Calculated properties

1. MoW2HfN2 (P4mm): LDA formation energy -0.90 eV per atom
2. W3Pt2Si4 (C2/m): TPSS (remark: doubtful: it includes the strain energy of another functional's geometry) formation energy -0.09 eV per atom
3. AlB5Sb6 (Amm2): r2SCAN+D3(BJ) (remark: doubtful: it includes the strain energy of another functional's geometry) formation energy 0.85 eV per atom
4. Hg2Cd2S3Te (P3m1): PBE+D3(BJ) formation energy -0.33 eV per atom
5. MoWN2 (P-6m2), P-6m2 order with 6% unlike pairs: PBEsol formation energy -0.52 eV per atom
6. hexagonal VSi2: PBEsol formation energy -0.59 eV per atom [expt.: formation enthalpy -125.52 kJ/mol (298 K)]
7. Ti4Si3Ge (C2/m): PET-OMat-S (machine-learned potential) formation energy -0.52 eV per atom
8. TiMoC (P3m1): optB88-vdW (remark: doubtful: it includes the strain energy of another functional's geometry) formation energy -0.54 eV per atom
9. AlYS3 (R-3c): PBEsol formation energy -1.49 eV per atom
10. GaAg4Fe2Si (R-3m): LDA (remark: doubtful: it includes the strain energy of another functional's geometry) formation energy 0.39 eV per atom
11. Ga3InSc2N6 (P31m): PBE (remark: doubtful: it includes the strain energy of another functional's geometry) formation energy -0.73 eV per atom
12. Ge3C (P3m1): r2SCAN (remark: doubtful: it includes the strain energy of another functional's geometry) formation energy 0.55 eV per atom
13. AgGaSeTe (Fmmm): PBE (remark: doubtful: it includes the strain energy of another functional's geometry) formation energy -0.17 eV per atom
14. PdPtSe3S (P21): r2SCAN+rVV10 (remark: doubtful: it includes the strain energy of another functional's geometry) formation energy -0.33 eV per atom
15. Ga5In3N4As4 (P3m1): PET-MAD-S 1.6 (machine-learned potential) formation energy -0.06 eV per atom
16. Cu3Co3Mg2C2 (P-4m2): r2SCAN (remark: doubtful: a missing or small moment may come from starting with too little spin, or none) formation energy 0.15 eV per atom
17. AsCl5 (P21/c): LDA (remark: doubtful: it includes the strain energy of another functional's geometry) formation energy -0.60 eV per atom
18. MnP2FeO6 (R3): PBE formation energy -1.56 eV per atom
19. HgNaAs3O6 (R3): PBEsol formation energy -1.13 eV per atom
20. A15 Ta3Si: PBEsol formation energy -0.30 eV per atom [expt.: Ta3Si (P42/n): formation enthalpy -36.9 kcal/mol (298 K)]
21. GaIn3N4 (P63mc): MACE-MPA-0+D3(BJ) (machine-learned potential) formation energy -0.18 eV per atom
22. TaBiO4 (Cmc21): MACE-MPA-0+D3(BJ) (machine-learned potential) formation energy -2.45 eV per atom
23. α-Si3N4 (P31c): revPBE+D3(BJ) (remark: doubtful: it includes the strain energy of another functional's geometry) formation energy -1.16 eV per atom [expt.: formation enthalpy -828.7 kJ/mol, or -1.227 eV/atom (powder, 298.15 K, fluorine combustion calorimetry)]
24. ZnHg2Se3 (P3m1): rev-vdW-DF2 (remark: doubtful: it includes the strain energy of another functional's geometry) formation energy -0.28 eV per atom